First-principles data

1. BaGe(BO3)2 (space group R-3c), (01-18) surface: band alignment in G0W0 (on r2SCAN's bands) E_vac − E_VBM (G0W0, lowest-energy surface) 8.71 eV, depth of the G0W0 conduction band minimum below the vacuum level at the most stable surface 1.29 eV
2. NiHf3S6 (space group P31m): HSE06 with spin-orbit coupling calculated VBM–CBM gap 1.20 eV
3. CaAuGa (space group Pnma), neutral V(Ga) defect, Ga-rich chemical potentials: DFT (r2SCAN) E_f 1.27 eV
4. As7P (space group R3m): r2SCAN+D4 density ρ 5.34 g/cc, formation energy ΔE_cp relative to the most competing phases 22 meV/atom, D(E_F) 0.11 per eV per atom
5. Sc4Se3SCl4 (space group P21/m), (001) surface: r2SCAN+D4 E_surf 0.10 J m-2
6. NaHf4Cu2Si4P2Se2Cl (space group I4/mmm): r2SCAN+rVV10 average volume per atom 17.4 Å³ per atom
7. Nd3PmPa4O16 (space group P-4m2): DFT (r2SCAN) (remark: 4f moments left out) net spin moment 0.00 Bohr magnetons per atom
8. La2LuMgSi2O9F (space group P1): hybrid DFT (HSE06) calculated min. direct gap 6.62 eV
9. Zr3Ir3GaSi2 (space group P-62m): DFT-PBEsol modulus of elasticity in shear 107 GPa, elastic modulus (E) 276 GPa
10. Mg9W12(OH)2S24I4Cl12 (space group P3): DFT (r2SCAN) calculated VBM–CBM gap 1.83 eV
11. TiSn3 (space group P42/mnm): DFT-PBEsol bulk modulus B 72 GPa
12. beta-CrAsO4: DFT (r2SCAN) calculated VBM–CBM gap 2.39 eV
13. Mg2TeSe (space group I-42d): the study of doping limits (r2SCAN+rVV10, against HSE06's band edges) VBM-referenced Fermi energy at the hole-doping limit 0.38 eV, n-type doping limit (E_CBM − E_F) -0.39 eV, max(n-type doping limit below CBM, p-type doping limit above VBM) 0.38 eV
14. Ru2Nb3O10 (space group Pna21), metal: Li, role: cathode: DFT (r2SCAN) average potential for lithium uptake down to 1.5 V 2.52 V, specific capacity Q for Li at potentials ≥ 1.5 V 293 mAh/g, ΔV/V_0 after Li uptake to a lower cutoff of 1.5 V 26 %
15. MgWSiN4 (space group R3): DFT (r2SCAN) density ρ 5.21 g/cc, formation energy ΔE_cp relative to the most competing phases 113 meV/atom, cohesive energy of the solid 5.72 eV/atom
16. LaSb2Se (space group P4/nmm): r2SCAN+rVV10 ΔE_f -1.18 eV/atom
17. ZrIrAl (space group P63/mcm), (10-10) surface: DFT (r2SCAN) (remark: on (10−10), with the saddle 1.04 eV below the gas) r2SCAN N2(g) dissociative chemisorption barrier 0.00 eV
18. spinel CuIn5S8: hybrid DFT (HSE06) calculated min. direct gap 1.16 eV, calculated E_g^SOC 1.08 eV [measured: CuIn5S8 (alloy, Fd-3m): smallest direct gap = 1.62 eV (300 K, photoresponse edge of a surface barrier), band gap = 1.3 eV (optical absorption)]
19. Na2Ta3N4 (space group P-3m1): r2SCAN+rVV10 bulk modulus B 114 GPa
20. PbLa2Sb2Te3 (space group Cmcm), (010) surface: r2SCAN+rVV10 work function φ 4.24 eV
21. NiPt4Ga2 (space group Ibam): DFT (r2SCAN) (remark: the magnetic order is undecided) net spin moment 0.08 Bohr magnetons per atom
22. Mn2Pd5Pb (space group C2/m): DFT (r2SCAN) bulk modulus B 138 GPa
23. Cs2WO(O2)F4 (space group P1): hybrid DFT (HSE06) calculated VBM–CBM gap 4.99 eV
24. Ca2Mg2ThGe3O12 (space group I41/acd): DFT (r2SCAN) average volume per atom 12.1 Å³ per atom